Simulation summary

Experimentally, Cu2ZnGeS4 (I-42m) has a Debye temperature of 340 K (polycrystal, from elastic constants, from ultrasonic pulse-echo speeds of sound). We ran DFT (r2SCAN) on wurtzite-stannite Cu2ZnGeS4 (Pmn21) and found that its max. phonon frequency is 400 1/cm, its highest Γ-point LO phonon wavenumber is 397 1/cm, its ⟨ωph⟩ is 213 1/cm, its Debye temperature from the first moment of the phonon density of states is 408 K, its widest phononic band gap is 62 1/cm and its E_ZPE is 39.5 meV per atom.
When KGd(CO3)2 (C2/c) is calculated with DFT (r2SCAN), the max. phonon frequency is 1643 1/cm, the highest Γ-point LO phonon wavenumber is 1643 1/cm, the ⟨ωph⟩ is 521 1/cm, the Debye temperature from the first moment of the phonon density of states is 1000 K, the widest phononic band gap is 306 1/cm and the E_ZPE is 97.0 meV per atom.
When Ba3Bi2MgO9 (P-3m1) is calculated with DFT (r2SCAN) (remark: has imaginary modes; may be too low, without LO-TO splitting), the max. phonon frequency is 678 1/cm.
When CsTbCdTe3 (Cmcm) is calculated with r2SCAN+rVV10, the max. phonon frequency is 173 1/cm, the highest Γ-point LO phonon wavenumber is 173 1/cm, the ⟨ωph⟩ is 89 1/cm, the Debye temperature from the first moment of the phonon density of states is 170 K, the widest phononic band gap is 0 1/cm and the E_ZPE is 16.5 meV per atom.
When Bi8Se7 (P-3m1) is calculated with r2SCAN+rVV10 (remark: may be too low, without LO-TO splitting), the max. phonon frequency is 172 1/cm.
We ran DFT (r2SCAN) on AgCuSc2O4 (P-6m2) and found that its max. phonon frequency is 746 1/cm, its highest Γ-point LO phonon wavenumber is 746 1/cm, its ⟨ωph⟩ is 324 1/cm, its Debye temperature from the first moment of the phonon density of states is 621 K, its widest phononic band gap is 0 1/cm and its E_ZPE is 60.2 meV per atom.
We ran DFT (r2SCAN) on ZnAl2SiO6 (C2/c) and found that its max. phonon frequency is 1228 1/cm, its highest Γ-point LO phonon wavenumber is 1228 1/cm, its ⟨ωph⟩ is 479 1/cm, its Debye temperature from the first moment of the phonon density of states is 918 K, its widest phononic band gap is 98 1/cm and its E_ZPE is 89.0 meV per atom.
When Ag6SbAsS6 (R3) is calculated with DFT (r2SCAN), the max. phonon frequency is 360 1/cm, the highest Γ-point LO phonon wavenumber is 360 1/cm, the ⟨ωph⟩ is 149 1/cm, the Debye temperature from the first moment of the phonon density of states is 286 K, the widest phononic band gap is 42 1/cm and the E_ZPE is 27.7 meV per atom.
When K6Na2MnW6O24·12H2O (R-3m) is calculated with r2SCAN+U, the max. phonon frequency is 3666 1/cm, the highest Γ-point LO phonon wavenumber is 3666 1/cm, the ⟨ωph⟩ is 777 1/cm, the Debye temperature from the first moment of the phonon density of states is 1491 K, the widest phononic band gap is 1735 1/cm and the E_ZPE is 144.5 meV per atom.
When marcasite-type osmium ditelluride is calculated with DFT (r2SCAN), the max. phonon frequency is 237 1/cm, the highest Γ-point LO phonon wavenumber is 237 1/cm, the ⟨ωph⟩ is 157 1/cm, the Debye temperature from the first moment of the phonon density of states is 302 K, the widest phononic band gap is 0 1/cm and the E_ZPE is 29.3 meV per atom.
When K2MgRuH6 (P-3m1) is calculated with DFT (r2SCAN), the max. phonon frequency is 1724 1/cm, the ⟨ωph⟩ is 675 1/cm, the Debye temperature from the first moment of the phonon density of states is 1294 K, the widest phononic band gap is 408 1/cm, the E_ZPE is 125.5 meV per atom and the specific heat at constant volume at 298 K is 0.643 J/g·K.
When U2TiS5 (Pnma) is calculated with DFT (r2SCAN) (remark: has imaginary modes; may be too low, without LO-TO splitting), the max. phonon frequency is 345 1/cm.
When Mg6ZrS8 (Fm-3m) is calculated with DFT (r2SCAN), the max. phonon frequency is 389 1/cm, the highest Γ-point LO phonon wavenumber is 389 1/cm, the ⟨ωph⟩ is 221 1/cm, the Debye temperature from the first moment of the phonon density of states is 423 K, the widest phononic band gap is 0 1/cm and the E_ZPE is 41.0 meV per atom.
We ran DFT (r2SCAN) on GaSb3(PO4)6 (R3) and found that its max. phonon frequency is 1324 1/cm, its highest Γ-point LO phonon wavenumber is 1324 1/cm, its ⟨ωph⟩ is 515 1/cm, its Debye temperature from the first moment of the phonon density of states is 989 K, its widest phononic band gap is 287 1/cm and its E_ZPE is 95.9 meV per atom.
When KErW (KErW2O8) (C2/c) is calculated with DFT (r2SCAN), the max. phonon frequency is 950 1/cm, the highest Γ-point LO phonon wavenumber is 946 1/cm, the ⟨ωph⟩ is 368 1/cm, the Debye temperature from the first moment of the phonon density of states is 707 K, the widest phononic band gap is 68 1/cm and the E_ZPE is 68.5 meV per atom.
When manganese(II) carbodiimide (MnCN2) (R-3m) is calculated with DFT (r2SCAN), the max. phonon frequency is 2207 1/cm, the highest Γ-point LO phonon wavenumber is 2207 1/cm, the ⟨ωph⟩ is 537 1/cm, the Debye temperature from the first moment of the phonon density of states is 1031 K, the widest phononic band gap is 711 1/cm and the E_ZPE is 99.9 meV per atom.
When K2LiCoH6 (P-3m1) is calculated with DFT (r2SCAN), the max. phonon frequency is 1758 1/cm, the ⟨ωph⟩ is 734 1/cm, the Debye temperature from the first moment of the phonon density of states is 1408 K, the widest phononic band gap is 435 1/cm, the E_ZPE is 136.5 meV per atom and the specific heat at constant volume at 298 K is 0.832 J/g·K.
We ran DFT (r2SCAN) on BaRh2O6 (P-31m) (remark: may be too low, without LO-TO splitting) and found that its max. phonon frequency is 663 1/cm.
When Mg2VO3 (P-3m1) is calculated with r2SCAN+U, the max. phonon frequency is 698 1/cm, the ⟨ωph⟩ is 384 1/cm, the Debye temperature from the first moment of the phonon density of states is 737 K, the widest phononic band gap is 0 1/cm, the E_ZPE is 71.4 meV per atom and the specific heat at constant volume at 298 K is 0.760 J/g·K.
We ran r2SCAN+U on MnTiO4 (P21/c) and found that its max. phonon frequency is 804 1/cm, its ⟨ωph⟩ is 411 1/cm, its Debye temperature from the first moment of the phonon density of states is 788 K, its widest phononic band gap is 21 1/cm, its E_ZPE is 76.4 meV per atom and its specific heat at constant volume at 298 K is 0.644 J/g·K.
We ran DFT (r2SCAN) on Na2ReO3 (P63/mcm) and found that its max. phonon frequency is 862 1/cm, its ⟨ωph⟩ is 315 1/cm, its Debye temperature from the first moment of the phonon density of states is 605 K, its widest phononic band gap is 331 1/cm, its E_ZPE is 58.7 meV per atom and its specific heat at constant volume at 298 K is 0.431 J/g·K.
We ran DFT (r2SCAN) on ordered Sc2Se2.5S0.5 (C2/m) (remark: may be too low, without LO-TO splitting) and found that its max. phonon frequency is 324 1/cm.
When RbEr(SeO3)Cl2 (P21/c) is calculated with DFT (r2SCAN), the max. phonon frequency is 869 1/cm, the highest Γ-point LO phonon wavenumber is 869 1/cm, the ⟨ωph⟩ is 254 1/cm, the Debye temperature from the first moment of the phonon density of states is 488 K, the widest phononic band gap is 137 1/cm and the E_ZPE is 47.3 meV per atom.
When LiMnSb (P4/nmm) is calculated with DFT (r2SCAN), the max. phonon frequency is 350 1/cm, the highest Γ-point LO phonon wavenumber is 344 1/cm, the ⟨ωph⟩ is 178 1/cm, the Debye temperature from the first moment of the phonon density of states is 341 K, the widest phononic band gap is 15 1/cm and the E_ZPE is 33.1 meV per atom.